We ran MACE-MPA-0 (machine-learned potential) on HfSnSe4 (Cmmm) and found that its mean atomic volume is 27.1 A^3/atom.
We ran WC on wurtzite BP (P63mc) (at 2.5 GPa) and found that its mean atomic volume is 11.6 A^3/atom. Experiment gives BP (F-43m) at ambient pressure a volume of 11.77 Å³/atom (diffraction).
When WSO6 (P4mm) is calculated with revTPSS (remark: doubtful), the conduction-band effective mass is 0.53 m₀.
When CdPb4Se5 (I-4m2) is calculated with GGA-PBE, the mass density is 5.759 g/cm³, the mean nearest-neighbour distance is 2.904 Å, the lattice parameter a is 4.717 Å, the c lattice constant is 34.62 Å and the mean distance d_avg of the 4 nearest atoms from the Pb site is 2.978 Å.
When NbSiCSn (P3m1) is calculated with rev-vdW-DF2, the mass density is 6.268 g/cm³, the mean nearest-neighbour distance is 2.273 Å, the lattice parameter a is 3.152 Å, the c lattice constant is 23.24 Å and the d_avg (Nb site to first-shell neighbours) is 3.012 Å.
When ordered PbGe0.5Si2.5 (Cm) is calculated with LDA (remark: without LO-TO splitting), the highest-frequency Γ mode without LO–TO splitting is 443 1/cm.
When Pb2SbNbO6 (P4/mmm) is calculated with WC, the DOS within ~0.2 eV of EF is 0.214 states/eV per atom.
We ran LDA on CrVS4 (P-6m2) (remark: doubtful: it includes the strain energy of another functional's geometry) and found that its E_f is -0.95 eV per atom.
We ran PET-OMAD-S (machine-learned potential) on VMoN2 (P-6m2) (-1.5% biaxial strain in the (0001) plane) and found that its mean atomic volume is 8.9 A^3/atom.
We ran PET-OMAD-S+D3(BJ) (machine-learned potential) on θ-Al2O3 (C2/m) and found that its mean atomic volume is 9.3 A^3/atom. As measured, it has a volume of 9.37 Å³/atom (diffraction).
We ran rev-vdW-DF2 on ordered Mg0.5Zn0.5Cl2 (P-4m2) (uniaxially strained by +2% along [110], zero transverse strain) and found that its conduction-band effective mass is 0.44 m₀.
We ran PBE+D3(BJ) on GeAsSbSe4 (R3m) (remark: doubtful) and found that its DOS within ~0.2 eV of EF is 0.232 states/eV per atom.
When a sheet of In2GaSe2S (+1.5% uniaxial strain along a shortest lattice vector) is calculated with HSE06@PBE, the calculated electronic band gap is 2.30 eV.
We ran r²SCAN on HfTa2C3 (Immm) (under biaxial strain of -1% in the (001) plane) and found that its mean atomic volume is 11.3 A^3/atom.
We ran GW (G₀W₀@LDA) on ordered Ba0.5Sr0.5O (P4/mmm) and found that its calculated electronic band gap is 4.04 eV.
When ordered Si0.5Sn0.5 (Pm-3m) is calculated with GGA-PBE (remark: doubtful), the DOS within ~0.2 eV of EF is 0.524 states/eV per atom.
We ran GGA-PBE on CdZrO3 (R3c) (uniaxially strained by +3% along [1-100], zero transverse strain) and found that its hole effective mass (harmonic mean over directions) is 2.434 m₀.
We ran GGA-PBE on Ni3Fe (I4/mmm) and found that its DOS within ~0.2 eV of EF is 0.972 states/eV per atom, its Fermi-surface average of vF is 2.469 10⁵ m/s, its spin polarisation near the Fermi level is -68.14 % and its maximum site-projected spin moment is 2.792 Bohr magnetons. As measured, Fe0.25Ni0.75 (Pm-3m) has an ordered moment of 3.1 μB (single crystal, for Fe, 300 K, atomically ordered, neutron scattering).
We ran PET-OMat-S (machine-learned potential) on NbCo (Pm-3m) and found that its bulk modulus K is 177 GPa.
We ran GGA-PBE on CdAlGaTe4 (I-4) (remark: doubtful) and found that its conduction-band effective mass is 0.15 m₀.
When MnHgSeTe (P3m1) is calculated with LDA (remark: not the ground state), the calculated electronic band gap is 0.00 eV.
We ran LDA on Sn2SbCl (P-6m2) and found that its mean atomic volume is 28.9 A^3/atom.
We ran PET-OMat-S (machine-learned potential) on a two-dimensional (2D) nanosheet of HfZrVSe6 (in-plane εxx = εyy = +0.5%) and found that its E_strained − E_unstrained is 0.249 meV per atom and its avg. in-plane σ2D (tension > 0) is 0.458 N/m.
When BaS (P6_3/mmc) (uniaxially strained by +2.4% along [1-100]) is calculated with GGA-PBE, the E_strained − E_unstrained is 2.920 meV per atom and the uniaxial tensile stress (negative in compression) is 1.208 GPa.